{"compound": "Zr₄Cu intermetallic", "space_group": "I4/mmm", "system": "using the Zr₄Ag cell parameters", "method": "r²SCAN", "remark": "doubtful", "Drude plasma energy (in the basal plane) [eV]": 3.089}
{"compound": "FeB-type titanium monosilicide", "system": "(100) biaxial strain, ε = +1.6%", "method": "PET-MAD-S 1.6 (machine-learned potential)", "volume [Å³/atom]": 15.1}
{"compound": "magnesium zinc sulfide (MgZn₂S₃)", "space_group": "P3m1", "system": "(0001) biaxial strain, ε = +0.5%", "method": "r²SCAN", "strain normal to the (0001) plane [%]": -0.339}
{"compound": "cesium copper sulfide (CsCu₃S₂)", "space_group": "P3̄m1", "method": "PET-MAD-S 1.6+D3(BJ) (machine-learned potential)", "volume [Å³/atom]": 25.9}
{"compound": "TiSiC₂", "space_group": "P3m1", "system": "at 12 GPa", "method": "WC", "volume [Å³/atom]": 10.8}
{"compound": "ordered Mo₀.₅W₀.₅", "space_group": "Amm2", "method": "EAM (force field)", "volume [Å³/atom]": 15.8}
{"compound": "Ca₂CdIn intermetallic", "space_group": "P4/mmm", "method": "GGA-PBEsol", "formation energy [eV/atom]": -0.44}
{"compound": "rubidium lanthanum selenide (RbLaSe₂)", "space_group": "P3̄m1", "method": "evGW@r²SCAN", "calculated smallest direct gap [eV]": 4.541}
{"compound": "ordered Ge₀.₁Sn₀.₉", "space_group": "R3m", "method": "PET-OMat-S (machine-learned potential)", "volume [Å³/atom]": 35.5}
{"compound": "YScIn2N4", "space_group": "I-4m2", "system": "+1.5% biaxial strain in the (001) plane", "method": "PBEsol on HSE06 bands + spin-orbit coupling", "remark": "doubtful", "hole mobility at 300 K (mean over directions) [cm²/(V s)]": 42.27}
{"compound": "TaNbGe", "space_group": "I4mm", "method": "GGA-PBEsol", "elastic Debye temperature [K]": 370.2}
{"compound": "K₃CuC₄N₄", "space_group": "R3c", "method": "HSE", "calculated smallest direct gap [eV]": 5.659}
{"compound": "SrMg2N2", "space_group": "P-3m1", "system": "-1% biaxial strain in the (0001) plane", "method": "GGA-PBEsol", "remark": "without LO-TO splitting", "highest zone-center phonon [cm-1]": 490}
{"compound": "beta-lutetium orthoborate", "method": "r²SCAN", "elastic constant C44 [GPa]": 74.42, "Poisson's ratio (Hill average)": 0.308, "longitudinal speed of sound in a polycrystal [km/s]": 6.099, "transverse speed of sound in a polycrystal [km/s]": 3.209, "elastic Debye temperature [K]": 475.6}
{"compound": "HgTe", "space_group": "F-43m", "system": "+2% uniaxial strain along [111], other dimensions held", "method": "HSEsol", "calculated band gap [eV]": 0.00, "measured": "unstrained HgTe (F-43m): band gap = 0 eV (a semimetal, at an unstated temperature)"}
{"compound": "ordered Mg₀.₇₅Zn₀.₂₅O", "space_group": "C2/m", "system": "(100) biaxial strain, ε = +1.5%", "method": "AM05", "calculated smallest direct gap [eV]": 3.531}